Crystal, Space group, Case, Functional, Volume [Å³ per atom], observed
SrPbTi2O6, P4/mmm, -, DFT (PBEsol), 12, -
In3GaP4, "P-43m, no. 215", -, revPBE+D3(BJ), 24, -
Sn4Se5S3, "Cm, no. 8", ε_biax = +2% in the (010) plane, DFT (PBEsol), 26, -
monoclinic InGaO3, -, pressurized to 10 GPa, DFT (PBE), 12, InGaO3 (P63/mmc) at ambient pressure: volume 11.42 Å³/atom (diffraction)
PbCdI4, "P3m1, no. 156", ε_biax = +3.6% in the (0001) plane, PBE+D3(BJ), 40, -
Sn3Ge5, Cm, -, PET-OMAD-S (machine-learned potential), 27, -
HfTiZr2O8, P-42m, -, DFT (PBE), 11, -
Hf2SSe3, "P-3m1, no. 164", "P-3m1 configuration, 12% heteroatomic pairs", PET-OMat-S+D3(BJ) (machine-learned potential), 24, -